Calculated properties

## 2H-GeSi
DFT (PBEsol) results
remark: without LO-TO splitting
highest zone-center phonon: 404 cm⁻¹
experiment: Si0.5Ge0.5 (diamond-type random alloy, Fd-3m): highest zone-centre phonon 490 cm⁻¹ (film, 300 K, Raman scattering)

## O₆Sr₂TiZr (No. 25)
hybrid DFT (HSE06) results
computed band gap: 4.12 eV

## MnZn₄ (No. 229), under uniaxial strain of +1% in the [001] direction
DFT (PBEsol) results
remark: not the ground state
magnetic moment: 0.00 μB per atom

## BaO₆Ru₂Sr (No. 225), P = 4 GPa
DFT (PBE) results
volume: 12.5 Å³ per atom

## Ag₂MnSi (No. 225)
revPBE results
density of states within about 0.2 eV of the Fermi level: 0.303 states/eV per atom
mean Fermi velocity: 6.937 10⁵ m/s
spin polarisation near the Fermi level: -25.56 %
largest spin moment on one atom: 4.054 μB

## nickel monoaluminide (NiAl) (No. 166), +1.6% (0001) biaxial strain
DFT (LDA) results
density of states within about 0.2 eV of the Fermi level: 0.367 states/eV per atom
mean Fermi velocity: 6.855 10⁵ m/s
energy relative to the unstrained cell: 5.535 meV/atom
mean in-plane stress, positive in tension: 4.634 GPa

## Al₂InN₃ (No. 36)
MACE-MPA-0 (machine-learned potential) results
lowest optical phonon at the zone centre (negative if imaginary): 121.6 cm⁻¹

## NbO₄V (No. 113), -0.8% (110) biaxial strain
DFT (PBEsol) results
lattice constant a: 4.667 Å
lattice constant c: 5.848 Å
density: 5.419 g/cm³
mean distance to the nearest neighbour: 1.954 Å
shortest distance from Nb to its first shell of neighbours: 1.951 Å
longest distance from Nb to its first shell of neighbours: 2.039 Å

## B20 NiSi (P213), +1% uniaxial strain along [001]
DFT (PBEsol) results
volume: 11.2 Å³ per atom
experiment: unstrained NiSi (Pnma): volume 12.10 Å³/atom (diffraction)

## CSi₆Sn (No. 160)
DFT (PBE) results
density: 3.258 g/cm³
mean distance to the nearest neighbour: 2.178 Å
lattice constant a: 7.521 Å
lattice constant c: 9.340 Å
mean distance from the C site to its 4 nearest neighbours: 2.089 Å

## TiO2 (P6222)
GW (G0W0@PBE) results
computed smallest direct gap: 5.687 eV
experiment: TiO2 (anatase, I41/amd): smallest direct gap 3.98 eV (experiment quoted from earlier work)

## FeNi₂ (No. 227)
EAM (force field) results
energy relative to the Cmmm structure: 278.9 meV/atom

## MoO₆Te (No. 123), P = 4.5 GPa
DFT (r2SCAN) results
density: 5.043 g/cm³
mean distance to the nearest neighbour: 1.872 Å
mean distance from the Te site to its 5 nearest neighbours: 1.872 Å

## Ba2NiOsO6 (P-3m1)
DFT (r2SCAN) results
magnetic moment: 0.40 μB per atom
experiment: saturation moment per atom 0.071 μB (powder, 5 K, SQUID isothermal magnetization)

## SnPtS2Se2 (C2/m)
vdW-DF-C09 results
formation energy: -0.51 eV per atom

## CoMnNi₂ (No. 12)
DFT (PBEsol) results
density of states within about 0.2 eV of the Fermi level: 1.466 states/eV per atom
mean Fermi velocity: 2.246 10⁵ m/s
spin polarisation near the Fermi level: -24.17 %
largest spin moment on one atom: 0.831 μB

## GST124 (GeSb₂Te₄) (No. 160)
DFT (LDA) results
computed band gap: 0.16 eV

## cubic perovskite CuLaO₃, initial space group P4/mmm
SevenNet-l3i5 (machine-learned potential) results
energy relative to the R-3c structure: 29.30 meV/atom

## O₆Pb₂SnTi (No. 99), input geometry with Cm symmetry
MACE-MPA-0 (machine-learned potential) results
formation energy: -2.00 eV per atom

## S₆Sn₂Ta (No. 164)
rev-vdW-DF2 results
formation energy: -0.69 eV per atom

## Al₂As₃Ga₂Sb (No. 115)
DFT (PBE) results
formation energy: -0.32 eV per atom

## C₄Si₂TaW (No. 156)
SCAN results
density of states within about 0.2 eV of the Fermi level: 0.363 states/eV per atom

## MoNi₄ (No. 87)
DFT (PBEsol) results
density of states within about 0.2 eV of the Fermi level: 1.018 states/eV per atom

## AsGaInP (No. 156), P = 4 GPa
optB88-vdW results
volume: 24.0 Å³ per atom

## Co₄NiSi₁₀ (No. 12)
PET-OMat-S (machine-learned potential) results
lowest optical phonon at the zone centre (negative if imaginary): 120.7 cm⁻¹

## MoO₆W (No. 99), +1% (001) biaxial strain
HSE06@PBE results
computed smallest direct gap: 1.793 eV

## Mg₂Pb₃S₄Se (No. 44), +0.75% [001]/[100] shear strain
PET-OMat-S (machine-learned potential) results
energy relative to the unstrained cell: -1.539 meV/atom
shear stress: -0.312 GPa

## α-quartz SiO2 (P3121)
DFT (PBE) results
shear modulus (Hill average): 41.79 GPa
Young's modulus (Hill average): 86.59 GPa
elastic constant C11: 81.21 GPa
elastic constant C12: -1.36 GPa
elastic constant C13: 8.07 GPa
experiment: shear modulus 45 GPa (quartz), Young's modulus 75.8 GPa (quartz, single crystal, whisker, 2-10 micron), C11 86.8 GPa (experiment quoted from Kushibiki et al.), C12 7 GPa (α quartz, single crystal, constant electric field), C13 11.91 GPa (quartz, trigonal, single crystal, 298 K)

## Mn₃Ni₂PtSb₃ (No. 156)
DFT (PBEsol) results
volume: 17.4 Å³ per atom

## GaGe₂SbTe₅ (No. 156)
LAK results
remark: doubtful: it includes the strain energy of another functional's geometry
formation energy: 0.02 eV per atom

## Li₄MoP₄Ru₃ (No. 38)
MACE-MPA-0 (machine-learned potential) results
lowest optical phonon at the zone centre (negative if imaginary): 69.39 cm⁻¹

## L11 CuPt
DFT (PBE) results
remark: doubtful
density of states within about 0.2 eV of the Fermi level: 0.434 states/eV per atom